Computed values

B2 Cd1 O4 in Cccm, +1.6% uniaxial strain along [100]; DFT-PBEsol; lowest optical phonon at the zone centre (negative if imaginary): 43.01 cm⁻¹; mean electronic relative permittivity: 3.542; long-wavelength refractive index (mean over directions): 1.882
Mg2CdZnSe4 in Cm, +1.6% biaxial strain in the (001) plane; DFT-r2SCAN; lowest optical phonon at the zone centre (negative if imaginary): 46.64 cm⁻¹; mean electronic relative permittivity: 5.197; long-wavelength refractive index (mean over directions): 2.280
SrRh2B2N in I4/mmm, at 5 GPa; DFT (LDA); theoretical band gap: 0.0 eV
ordered In0.6Ga0.4N in R3m; DFT-PBEsol; shear modulus (Hill average): 64.35 GPa; Young's modulus (Hill average): 168.8 GPa; elastic constant C11: 248.0 GPa; elastic constant C12: 100.0 GPa; elastic constant C13: 87.58 GPa; elastic constant C33: 301.5 GPa
Mn1 Pt8 in I4/mmm, +2.25% shear strain between [100] and [001]; DFT-HSE06; magnetic moment: 0.8 μB per atom
Al4 As1 P2 Sb1 in Amm2; PET-OMat-S+D3(BJ) (machine-learned potential); elastic Debye temperature: 388.2 K
As1 Ba4 Bi1 Hg2 Sb2 in Pm; r2SCAN0; theoretical smallest direct gap: 1.203 eV
Ti4ZnInN2 in P-6m2; DFT-PBEsol (remark: without LO-TO splitting); highest zone-center phonon: 614 cm⁻¹
Ni5 Sc1 in F-43m; DFT-r2SCAN; volume: 12 Å³ per atom; vs measured: Ni5 Sc1 (P6/mmm): volume = 12.34 Å³/atom (diffraction)
F6 Na2 Pt1 in Fm-3m; vdW-DF2; formation energy: -2.3 eV per atom
Ag1 In5 S8 in F-43m; DFT (LDA); volume: 22 Å³ per atom
Mg2 Si1 in P4/nmm; DFT-PBEsol; formation energy: -0.1 eV per atom; vs measured: Mg2 Si1 (Fm-3m): formation enthalpy = -67 kJ/mol
C1 N3 Ta1 Zr3 in Pmm2, on the lattice of HfZr3CN3; HSE03 (remark: doubtful: the k-mesh, or the interpolation on it, may be too coarse); density of states within about 0.2 eV of the Fermi level: 0.270 states/eV per atom
Ag1 Be1 Na1 Se4 Si1 in I-4; SCAN+rVV10; hole mass (harmonic mean over directions): 1.206 m_e
Ge3Sn3C2 in R3m; DFT-HSE06; theoretical band gap: 0.0 eV
O1 S3 Si2 in C2, +3% biaxial strain in the (010) plane, other dimensions held; PET-OMAD-S (machine-learned potential) (remark: without LO-TO splitting); highest zone-center phonon: 930 cm⁻¹
Au1 Ni2 Pd1 Sn8 in I4/mmm; PET-OMat-S (machine-learned potential); shear modulus (Hill average): 8.66 GPa; Young's modulus (Hill average): 24.96 GPa; highest zone-centre vibration of the computed cell: 152.1 cm⁻¹; energy of mixing from PdNiSn4 and AuNiSn4 in the P4/mmm structure: 5.205 meV/atom; Poisson's ratio (Hill average): 0.441; longitudinal speed of sound in a polycrystal: 3.137 km/s
3R-NbSe2 in R3m; HSE12s; theoretical band gap: 0.0 eV; vs measured: NbSe2 (trigonal prismatic polymorph): band gap = 0 eV (a metal, no gap)
La1 Os2 Si2 in I4/mmm; DFT-HSE06; volume: 18 Å³ per atom
HgZn4Te5 in R3m, at 1 GPa; DFT-HSE06; volume: 30 Å³ per atom
In2 La1 Ni4 Y1 in P-6m2; DFT-r2SCAN; phonon-limited resistivity at 300 K: 23 μΩ cm
Ga3AlN2P2 in Cm, +1.5% uniaxial strain along [010], other dimensions held; DFT-PBEsol (remark: without LO-TO splitting); highest zone-center phonon: 555 cm⁻¹
ordered Ga0.25Al0.75Sb in P-43m; evGW0@PBEsol; theoretical band gap: 1.1 eV
F4 P1 Tl1 in C2; DFT-r2SCAN; highest zone-centre vibration of the computed cell: 786.8 cm⁻¹
ordered CdSe0.5S0.5 in C2/m; DFT-r2SCAN; volume: 22 Å³ per atom
Mo2PtNi in Pmm2; PET-OMat-S (machine-learned potential) (remark: without LO-TO splitting); highest zone-center phonon: 221 cm⁻¹
Al2 Ni1 Rh1 in P3m1; DFT-HSE06; theoretical band gap: 0.0 eV
Au1 B4 in R-3m; DFT-PBEsol; density of states within about 0.2 eV of the Fermi level: 0.280 states/eV per atom; Drude plasma energy (mean over directions): 5.060 eV; Drude plasma energy (in the basal plane): 5.204 eV; Drude plasma energy (along c): 4.761 eV; resistivity times mean free path, ρλ (mean over directions): 12.25 10⁻¹⁶ Ω m²; resistivity times mean free path, ρλ (in the basal plane): 11.89 10⁻¹⁶ Ω m²
Al2 Co3 V1 in P4/mmm, +2.4% uniaxial strain along [001]; DFT-r2SCAN; density of states within about 0.2 eV of the Fermi level: 0.550 states/eV per atom; spin polarisation near the Fermi level: 73.47 %; largest spin moment on one atom: 1.065 μB; energy relative to the unstrained cell: 2.872 meV/atom; uniaxial stress, positive in tension: 3.760 GPa
Cu1 Hf2 N1 Zr1 in P4/mmm; HSEsol+SOC; volume: 16 Å³ per atom
Ag2 Al1 B1 S4 in I-4; DFT-r2SCAN; volume: 19 Å³ per atom
Al3 V4 in I4/mmm; HSE12s; theoretical band gap: 0.0 eV